First-principles data

1. ordered Cd$_{0.5}$Zn$_{0.5}$S$_{0.5}$Se$_{0.5}$ (P$\bar{4}$m2, no. 115), point defect Hg$_{Zn}$ (next to 4 S), 1 in 8: DFT-LDA calculated widest gap near the Fermi level 0.628 eV, calculated gap between filled and empty levels 0.628 eV; vs measured: Cd0.5Zn0.5S0.5Se0.5 (wurtzite, P63mc): band gap 2.43 eV (film, 300 K, optical transmission)
2. Hf$_{3}$Pt$_{4}$Si$_{4}$ (C2/m, no. 12), point defect Ga$_{Si}$ (next to 3 Hf and 6 Pt), 1 in 12: DFT (PBEsol) density of states within about 0.4 eV of the Fermi level 0.332 states/eV per atom
3. BaO$_{6}$Cl$_{2}$ (Fdd2, no. 43), (010) face, 6.7 Å film: r²SCAN+rVV10 (remark: doubtful: it includes the strain energy of another functional's geometry) surface energy 0.3 J/m²
4. carbon (C) (P6/mmm, no. 191), 2D sheet, 1 layer: r2SCAN meta-GGA (remark: doubtful) work function 4.3 eV; vs measured: C (graphene): work function 4.5 eV (monolayer, pristine, undoped)